- GaAgTe2 (space group #122), Sc substituting for Ag, 1/8 substitution: r²SCAN calculated widest gap near the Fermi level 0.756 eV, calculated gap between filled and empty levels 0.000 eV [measured: undoped GaAgTe2 (I-42d): band gap = 1.32 eV]
- Al5InAs6 (space group #5), Mg substituting for In, 1/4 substitution: GGA-PBEsol calculated widest gap near the Fermi level 1.332 eV, calculated gap between filled and empty levels 0.000 eV
- anti-K2NiF4-type K4OBr2, S substituting for Br, 1/10 substitution: GGA-PBEsol calculated widest gap near the Fermi level 1.423 eV, calculated gap between filled and empty levels 0.000 eV
- Rb4CaBr6 (space group R-3c), neutral Ca vacancy, 44-atom cell: r²SCAN calculated widest gap near the Fermi level 4.772 eV, calculated gap between filled and empty levels 0.000 eV
- KIO2F2 (space group #29): HSE06 calculated widest gap near the Fermi level 5.988 eV, calculated gap between filled and empty levels 5.988 eV
- CdAg4Ge2S7 (space group #9): DD-r2SCANH calculated widest gap near the Fermi level 2.129 eV, calculated gap between filled and empty levels 2.129 eV
- elpasolite TbNaCs2Cl6: HSE06 (remark: doubtful) calculated widest gap near the Fermi level 6.210 eV [measured: TbNaCs2Cl6 (Fm-3m): optical gap = 5.08 eV (nanostructure, UV-vis absorption)]
- A-type Y2O3, Rh substituting for Y, 1/12 substitution: BEEF-vdW (remark: doubtful) calculated widest gap near the Fermi level 1.924 eV [measured: undoped Y2O3 (Ia-3): band gap = 5.6 eV (approximate value)]
- ZnK2Te2 (space group #15), neutral K vacancy, 30-atom simulation cell: BLYP calculated widest gap near the Fermi level 2.124 eV, calculated gap between filled and empty levels 0.000 eV [measured: undoped ZnK2Te2 (Ibam): band gap = 3.0 eV (powder, optical)]
- La3YSc2O9 (space group Cm), N substituting for O (site 3 of 9), 1 in 27: GGA-PBEsol calculated widest gap near the Fermi level 2.339 eV, calculated gap between filled and empty levels 0.644 eV
- hexagonal InN: HSE06 calculated widest gap near the Fermi level 0.694 eV, calculated gap between filled and empty levels 0.694 eV [measured: band gap = 0.7 eV (approximate)]
- CdBa2H6 (space group #139), neutral Ba antisite on the Cd site, 36-atom simulation cell: r²SCAN calculated widest gap near the Fermi level 1.678 eV, calculated gap between filled and empty levels 1.678 eV
- TiS3 (space group #11), Ni substituting for S (site 3 of 3), 1/24 substitution: LDA calculated widest gap near the Fermi level 0.442 eV, calculated gap between filled and empty levels 0.442 eV [measured: undoped TiS3 (P21/m): band gap = 1.0 eV]
- Cd3S2Se (space group #186), neutral Se vacancy, 36-atom simulation cell: HSE06 calculated widest gap near the Fermi level 1.855 eV, calculated gap between filled and empty levels 1.855 eV
- ZnHgMgTe3 (space group #8), Cd substituting for Hg, 1/6 substitution: HSE06 calculated widest gap near the Fermi level 1.688 eV, calculated gap between filled and empty levels 1.688 eV
- cubic SnBaO3, W substituting for Sn, 1/8 substitution: HSE06 calculated widest gap near the Fermi level 2.270 eV, calculated gap between filled and empty levels 0.000 eV [measured: undoped SnBaO3 (cubic perovskite, Pm-3m): band gap = 2.95 eV (single crystal, optical transmission)]
- Pb3SnSe2Te2 (space group R3m), Sb substituting for Te (next to 6 Pb), 1 in 8: HSE06 calculated widest gap near the Fermi level 0.486 eV, calculated gap between filled and empty levels 0.000 eV
- Zn3MgSe4 (space group #215): HISS calculated widest gap near the Fermi level 3.078 eV, calculated gap between filled and empty levels 3.078 eV
- Sn2GeS3Se3 (space group #156): r2SCAN+rVV10 calculated widest gap near the Fermi level 0.437 eV, calculated gap between filled and empty levels 0.437 eV
- CsNa2P (space group Pmmn): r²SCAN calculated widest gap near the Fermi level 0.742 eV, calculated gap between filled and empty levels 0.742 eV
- MgCdHg2Te4 (space group I-42m): B1WC calculated widest gap near the Fermi level 1.024 eV, calculated gap between filled and empty levels 1.024 eV
- AgCsC2 (space group #131), neutral O interstitial, 32-atom simulation cell: DD-r2SCANH calculated widest gap near the Fermi level 4.641 eV, calculated gap between filled and empty levels 4.641 eV
- Cs2PdHgCl6 (space group I4/mmm): SCAN+rVV10 calculated widest gap near the Fermi level 1.321 eV, calculated gap between filled and empty levels 1.321 eV
- γ-Mg2GeO4, Br substituting for O, 1/32 substitution: HSE06 calculated widest gap near the Fermi level 2.661 eV, calculated gap between filled and empty levels 1.353 eV, net spin moment of the cell 1 μB, largest spin moment on one atom 0.144 μB [measured: Mg2GeO4 (spinel, Fd-3m): optical gap = 5.1 eV (film, spectroscopic ellipsometry)]
- MnZnCa3O6 (space group #167): r2SCAN+rVV10 (remark: not the ground state) calculated widest gap near the Fermi level 2.705 eV, calculated gap between filled and empty levels 2.705 eV
- MoN2 (space group #187), As substituting for N, 1/36 substitution: HSE06 calculated widest gap near the Fermi level 1.248 eV, calculated gap between filled and empty levels 1.248 eV
- stillwellite-type LaBSiO5 (space group #144), neutral Cu interstitial, 24-atom simulation cell: HISS calculated widest gap near the Fermi level 3.106 eV, calculated gap between filled and empty levels 1.788 eV, net spin moment of the cell 1 μB
- Al3In2Sc3N8 (space group #156), neutral In vacancy (site 1 of 2), 48-atom simulation cell: DD-r2SCANH (remark: doubtful) calculated widest gap near the Fermi level 1.032 eV
- UPd2S4 (space group C2/c), neutral Pd vacancy, 28-atom cell: GGA-PBEsol calculated widest gap near the Fermi level 0.275 eV, calculated gap between filled and empty levels 0.000 eV
- CdBa2Se2F2 (space group #115), S substituting for F (site 1 of 2), 1/8 substitution: DD-r2SCANH calculated widest gap near the Fermi level 2.176 eV, calculated gap between filled and empty levels 0.705 eV, net spin moment of the cell 1 μB, largest spin moment on one atom 0.596 μB
- In2TeS, Se substituting for S in a sheet, 1/9 substitution: GGA-PBEsol calculated widest gap near the Fermi level 0.883 eV, calculated gap between filled and empty levels 0.883 eV
- tetragonal HfSrO3, C substituting for O (6-fold site), 1/18 substitution: HSE06 (remark: doubtful) calculated widest gap near the Fermi level 1.818 eV [measured: undoped HfSrO3 (cubic perovskite, Pm-3m): band gap = 6.1 eV]